crystal, space group, case, functional, calculated band gap [eV], experiment
C, "Fd-3m, no. 227", -, HSE06@PBE, 5.25, "band gap 5.47 eV (diamond, 300 K)"
CdSe2Sn4Te3, "R3m, no. 160", -, M06-HF, 4.30, -
Ag3AsO4, "R3c, no. 161", -1% uniaxial strain along [11-20], GW (G0W0 from HSE06), 1.78, "unstrained Ag3AsO4 (P-43n): band gap 1.55 eV (powder, diffuse reflectance)"
Be4Pb3S3Te4, "R3m, no. 160", -, PBEsol, 0.00, -
Ca2I6Mn, "R-3, no. 148", -, HSE06, 4.29, -
BaBiCuS3, "Cmcm, no. 63", -, PBEsol, 1.59, -
AlCuPt2, "P2/m, no. 10", -1% uniaxial strain along [001], v2-sregTM, 0.00, -
gray As, "R-3m, no. 166", -1% uniaxial strain along [1-100], r2SCAN+D3(BJ), 0.00, unstrained As (Cmce): band gap 0.29 eV (quoted from a scanning tunnelling study)